At the LDA level, Pb2SrIrO6 (space group Fm-3m) (at 3 GPa) shows a density of states within about 0.2 eV of the Fermi energy of 0.534 states/eV per atom.
According to r2SCAN, TiCoRbF7 (space group Cmcm, orthorhombic) has a magnetic moment per atom of 0.30 Bohr magnetons per atom.
According to PET-OMat-S (machine-learned potential), Mn5Si3 (space group P63/mcm, hexagonal) (+3% biaxial strain parallel to (0001)) has an E_strain of 16.50 meV/atom and an average in-plane stress (tensile positive) of 5.874 GPa.
At the LAK level, Li4BaSe2I2 (space group P4/mmm) shows an electron effective mass m* of 0.55 m_e.
According to PBEsol, zinc-blende SnC (space group F-43m) has a birefringence (ne − no) of 0.000.
According to LDA, Ge2SbAlTe5 (space group P3m1, trigonal) has a V/N of 27.2 Å^3/atom.
At the PBE+D3(BJ)+U level, a 2D form of SnCuO2 (+1% uniaxial strain along the shortest lattice vector) shows a vacuum work function of 5.33 eV.
According to PBE, zinc-blende ZnSe (space group F-43m) (+1% biaxial strain in the (001) plane) (remark: doubtful) has a one-third of the trace of the high-frequency dielectric tensor of 7.534 and an isotropically averaged refractive index n(λ → ∞) of 2.745. As measured, unstrained ZnSe (F-43m) has an electronic permittivity of 5.7 and a refractive index of 2.4 (mean value).
According to r2SCAN+rVV10, Al5BN6 (space group P3m1, trigonal) (pressure: 10 GPa) has a directional harmonic mean hole mass ⟨1/mh*⟩⁻¹ of 0.860 m_e.
According to r2SCANh, AgScF4 (space group P4/mmm) has a calculated Eg of 3.91 eV.
At the PBEsol level, BiCaNa3Se4 (space group P-43m, cubic) shows a K0 of 33 GPa.
At the PBE level, cubic barium zirconium oxide (R3m starting geometry) shows a Hill shear modulus of 91.48 GPa, a Young's modulus (Voigt–Reuss–Hill average) of 227.8 GPa, a stiffness matrix element C11 of 288.9 GPa, a stiffness matrix element C12 of 78.87 GPa and a stiffness matrix element C44 of 83.43 GPa. Experiment gives BaZrO3 (Pm-3m) a shear modulus of 103 GPa (cubic perovskite) and a Young's modulus of 240.5 GPa (polycrystal, 96% dense, 298 K).
According to PBEsol, TaReAs3 (space group Cm, monoclinic) has a shortest bond length from Ta to its first coordination sphere of 2.535 Å and a longest Ta bond length in the first coordination shell of 3.279 Å.
According to PBE, Nb5Ta2N7 (space group C2/m, monoclinic) (remark: doubtful: it includes the strain energy of another functional's geometry) has a formation energy from the elements of -0.97 eV per atom.
According to vdW-DF2, CdHgCl2Br2 (space group P21/m) (-1.6% uniaxial strain along [010]) has a calculated Eg of 2.23 eV.
According to SevenNet-l3i5 (machine-learned potential), a 2D form of FeVBr6 (under an in-plane biaxial strain of +1.6%) (remark: not the ground state) has an E_strain of 2.124 meV/atom and a mean in-plane stress (σxx + σyy)/2 (negative in compression) of 0.456 N/m.
At the PBEsol level, Nb2CN (space group P3m1, trigonal) (+3% biaxial strain parallel to (0001)) shows a lattice parameter a of 3.364 Å, a lattice constant c of 5.497 Å, a density ρ of 6.529 g/cm³, a mean NN distance of 2.020 Å, a shortest bond length from Nb to its first coordination sphere of 2.015 Å and a longest Nb bond length in the first coordination shell of 2.083 Å.
According to HSE06, Pb2SSe (space group R-3m) (+3% biaxial strain in the (0001) plane) has a calculated Eg of 0.41 eV. Experimentally, unstrained PbS0.5Se0.5 (alloy, Fm-3m) has a band gap of 0.33 eV (300 K).
According to PBE, cubic sodium tetraselenoantimonate (space group I-43m, cubic) (remark: doubtful) has a one-third of the trace of the high-frequency dielectric tensor of 6.014 and an isotropically averaged refractive index n(λ → ∞) of 2.452.
At the GFN1-xTB (tight binding) level, MoWSSe3 (space group P3m1, trigonal) (+1% biaxial strain parallel to (0001)) shows an E_strain of 2.173 meV/atom and an average in-plane stress (tensile positive) of 1.805 GPa.
At the revPBE level, K2PtCl6-type WRb2Cl6 (-2% biaxial strain parallel to (111)) shows a calculated Eg of 0.00 eV.
At the PBE+SOC level, PbRbBr2I (space group P4/mmm, tetragonal) shows a lowest zone-center optical phonon frequency (negative if imaginary) of -36.25 cm^-1.
At the PBE level, CoIr (space group Pm, monoclinic) (-2% biaxial strain parallel to (010)) shows a longest Co bond length in the first coordination shell of 2.699 Å and a strain perpendicular to the (010) plane of 1.203 %.
According to MACE-MPA-0 (machine-learned potential), GaSb (gallium(III) antimonide) (space group P63mc, hexagonal) (constrained to the InSb lattice) has a K0 of 13 GPa. In experiments on unstrained GaSb (F-43m), the bulk modulus is 56.5 GPa.
According to SevenNet-0 (machine-learned potential), GaInPSb (space group Pm, monoclinic) (+1.5% biaxial strain parallel to (001), zero out-of-plane strain) has an E_strain of 3.729 meV/atom and an average in-plane stress (tensile positive) of 1.359 GPa.
According to AM05, NbSbBr (space group P3m1, trigonal) (+1% biaxial strain parallel to (0001), zero out-of-plane strain) has a density of states within about 0.2 eV of the Fermi energy of 0.749 states/eV per atom and an average Fermi velocity of 3.321 10⁵ m/s.
At the PBEsol level, ZnGaCu (space group Pmmm, orthorhombic) shows a density ρ of 7.018 g/cm³, a mean NN distance of 2.485 Å, a lattice parameter a of 2.660 Å, a unit cell dimension b of 4.184 Å, a lattice constant c of 4.224 Å and a Zn-site bond length averaged over the 4 nearest neighbours of 2.496 Å.
At the MACE-MPA-0 (machine-learned potential) level, ordered Cd0.5Zn0.5Te (space group P3m1, trigonal) (remark: without LO-TO splitting) shows a highest-frequency Γ mode without LO–TO splitting of 156 cm^-1.
At the PBE level, Sn2CaBaO6 (space group P4/mmm, tetragonal) shows a Hill shear modulus of 81.03 GPa, a Young's modulus (Voigt–Reuss–Hill average) of 203.8 GPa, a stiffness matrix element C11 of 261.9 GPa, a stiffness matrix element C12 of 83.93 GPa and a stiffness matrix element C13 of 75.15 GPa.
According to PBEsol, LaOs3Pb2 (space group P6/mmm) (at 3 GPa) has a lattice parameter a of 5.693 Å, a lattice constant c of 4.336 Å, a density ρ of 15.34 g/cm³ and a mean NN distance of 2.815 Å.
At the PBEsol level, Nb3Ta4C7 (space group R3m, rhombohedral) (-1% biaxial strain parallel to (0001)) shows a V/N of 10.8 Å^3/atom.
According to MACE-MPA-0 (machine-learned potential), ordered W0.5Mo0.5O3 (space group P4mm, tetragonal) (-2% biaxial strain parallel to (001)) has a V/N of 14.3 Å^3/atom.